{"compound": "Ti2GeSi3", "space_group": "C222", "system": "Ga substituting for Si (next to 3 Ge, 6 Si and 5 Ti), 1 in 12", "method": "PBEsol", "a [Å]": 8.297, "unit cell dimension b [Å]": 8.586, "cell parameter along the c axis [Å]": 4.835, "average nearest-neighbor distance at the 14-coordinate dopant site [Å]": 2.851, "relative change in volume per atom [%]": 1.007}
{"compound": "Sb2Te2Se", "system": "2D sheet", "method": "PBE", "a [Å]": 4.228, "unit cell dimension b [Å]": 7.334, "⟨d_NN⟩ [Å]": 2.971, "height difference Δz between the highest and lowest atoms [Å]": 7.281, "mean nearest-neighbour (NN) distance of antimony for a coordination number of 6 [Å]": 3.053}
{"compound": "Ga2AlNAs2", "space_group": "Imm2, No. 44", "system": "Sn substitutional on Ga (SnGa) (next to 4 As), site fraction 1/10", "method": "PBEsol", "a [Å]": 3.705, "unit cell dimension b [Å]": 3.831, "cell parameter along the c axis [Å]": 15.54, "average nearest-neighbor distance at the 4-coordinate dopant site [Å]": 2.550, "relative change in volume per atom [%]": 2.083}
{"compound": "Ge3Si3N8", "space_group": "R-3m, No. 166", "system": "Sb substitutional on Si (SbSi), site fraction 1/6", "method": "PBEsol", "a [Å]": 5.721, "cell parameter along the c axis [Å]": 14.14, "average nearest-neighbor distance at the 6-coordinate dopant site [Å]": 2.066, "relative change in volume per atom [%]": 5.517}
{"compound": "SnPtSe4", "space_group": "C2/m", "method": "PBE+D3(BJ)", "a [Å]": 12.73, "unit cell dimension b [Å]": 3.812, "cell parameter along the c axis [Å]": 6.580, "mass density [g/cm^3]": 7.613, "⟨d_NN⟩ [Å]": 2.564, "lattice parameter β (conventional cell) [deg]": 120.6}
{"compound": "fcc In", "system": "substitutional Ga (GaIn), site fraction 1/27", "method": "LDA", "a [Å]": 4.600, "average nearest-neighbor distance at the 12-coordinate dopant site [Å]": 3.209, "relative change in volume per atom [%]": -1.018}
{"compound": "Cd3HgS3Se", "space_group": "P3m1, No. 156", "method": "r2SCAN", "a [Å]": 4.220, "cell parameter along the c axis [Å]": 13.74}
{"compound": "Mg4ZnO5", "space_group": "R-3m", "system": "F substituting for O (site 3 of 3), 1 in 20", "method": "PBEsol", "a [Å]": 3.001, "cell parameter along the c axis [Å]": 36.95, "average nearest-neighbor distance at the 6-coordinate dopant site [Å]": 2.237, "relative change in volume per atom [%]": 2.013}
{"compound": "Nb2AsP", "space_group": "Pc, No. 7", "method": "r2SCAN", "a [Å]": 4.806, "unit cell dimension b [Å]": 4.806, "cell parameter along the c axis [Å]": 6.274}
{"compound": "cerussite (PbCO3)", "space_group": "Pnma, No. 62", "method": "PBEsol", "a [Å]": 6.068, "unit cell dimension b [Å]": 5.156, "cell parameter along the c axis [Å]": 8.479, "mass density [g/cm^3]": 6.690, "⟨d_NN⟩ [Å]": 1.550, "separation of the closest pair of atoms [Å]": 1.294, "observed": "a = 6.141, b = 5.179, c = 8.492 Å (diffraction, on the paper's own axes), density = 6.55 g/cm³ (cerussite, from specific gravity)"}
{"compound": "NiH", "space_group": "Fm-3m", "method": "PBEsol", "a [Å]": 3.670, "mass density [g/cm^3]": 8.021, "⟨d_NN⟩ [Å]": 1.835, "separation of the closest pair of atoms [Å]": 1.835, "observed": "a = 3.74 Å (NaCl type)"}
{"compound": "Au2AgSn", "space_group": "Cmcm", "method": "PBEsol", "a [Å]": 5.895, "unit cell dimension b [Å]": 10.25, "cell parameter along the c axis [Å]": 4.928, "mass density [g/cm^3]": 13.85, "⟨d_NN⟩ [Å]": 2.865, "separation of the closest pair of atoms [Å]": 2.856}